Simulation summary

formula; space group; case; experimental value; functional; remark; result
gamma′-TiNi₃; -; -; -; MACE-MPA-0 (machine-learned potential); -; "shear modulus (Hill average) 96.73 GPa; Young's modulus (Hill average) 250.1 GPa; elastic constant C11 303.5 GPa; elastic constant C12 150.4 GPa; elastic constant C44 113.1 GPa; Poisson's ratio (Hill average) 0.293"
Li₂RbPSeS₃; Cm; -; -; PBEsol; -; "mean electronic relative permittivity 4.441; long-wavelength refractive index (mean over directions) 2.107"
ScRhAu2; P4/mmm; -; -; HSE06; -; lowest optical phonon at the zone centre (negative if imaginary) 93.99 cm⁻¹
magnesium hafnium oxide (Mg₆HfO₈); Fm-3m; -; -; r2SCAN; -; formation energy -3.02 eV per atom
Li₅Pt intermetallic; P-62m; -; -; r2SCAN; -; density of states within about 0.2 eV of the Fermi level 0.266 states/eV per atom
CoSbS; Pmn2₁; on the lattice of CoAsS; -; r2SCAN; -; lowest optical phonon at the zone centre (negative if imaginary) 134.3 cm⁻¹
B₄P₂AsSb; R3m; at 12 GPa; -; HSE06; -; theoretical smallest direct gap 2.685 eV
wurtzite AlAs; P63mc; +1.2% uniaxial strain along [0001]; unstrained AlAs (zincblende): band gap 2.23 eV (indirect, X valley); PBEsol; -; theoretical band gap 1.53 eV
ZrMn₂ intermetallic; I4/mmm; on the lattice of VMn2; -; PET-OMat-S (machine-learned potential); without LO-TO splitting; highest zone-center phonon frequency 349 cm⁻¹
Li₂GaBO₄; I-4; -; -; PBEsol; -; "shear modulus (Hill average) 66.28 GPa; Young's modulus (Hill average) 167.8 GPa; elastic constant C11 196.1 GPa; elastic constant C12 52.08 GPa; elastic constant C13 105.3 GPa"
Mo; Im-3m; -; volume 15.58 Å³/atom (diffraction); PBEsol; -; volume 15.3 Å³ per atom
2H-YCuO₂; -; -; -; MS-B86bl; -; volume 15.7 Å³ per atom
KBr₂Cl; R-3m; -; -; PBEsol; -; "mean electronic relative permittivity 3.074; long-wavelength refractive index (mean over directions) 1.753; birefringence (extraordinary less ordinary index) 0.807"
ordered In₀.₈Al₀.₂As; I-4m2; on the lattice of In4AlP5; -; LAK; -; theoretical band gap 1.60 eV
Ag₂FeSiS₄; Fmm2; -; -; MACE-MPA-0 (machine-learned potential); -; bulk modulus 60 GPa
Cs₄Zn₄As₃P; Imm2; -; -; HSE06; -; formation energy -0.50 eV per atom
Mg₂AuAg intermetallic; P4/mmm; -; -; LDA; -; formation energy -0.47 eV per atom
sodium hafnium nitride (NaHf₂N₃); P-3m1; +1% biaxial strain in the (0001) plane, other dimensions held; -; BLYP; -; lowest optical phonon at the zone centre (negative if imaginary) 56.43 cm⁻¹
tungsten germanide (WGe₂); I4/mmm; +1% uniaxial strain along [110]; -; HSE06; -; volume 15.0 Å³ per atom
TaMoAu₂ intermetallic; Pmmm; -; -; MACE-MPA-0 (machine-learned potential); without LO-TO splitting; highest zone-center phonon frequency 166 cm⁻¹
ordered CdSe₀.₂₅Te₀.₇₅; Pmm2; -; -; PBEsol; -; formation energy -0.42 eV per atom
HfGe₂Si₃N₈; R-3m; -; -; LDA; -; theoretical smallest direct gap 0.895 eV
barium nitride (BaN₂); C2/c; -; -; HSEsol; without LO-TO splitting; highest zone-center phonon frequency 1703 cm⁻¹
InAl₃Sb₂P₂; P3m1; -; -; LDA; -; lowest optical phonon at the zone centre (negative if imaginary) 38.77 cm⁻¹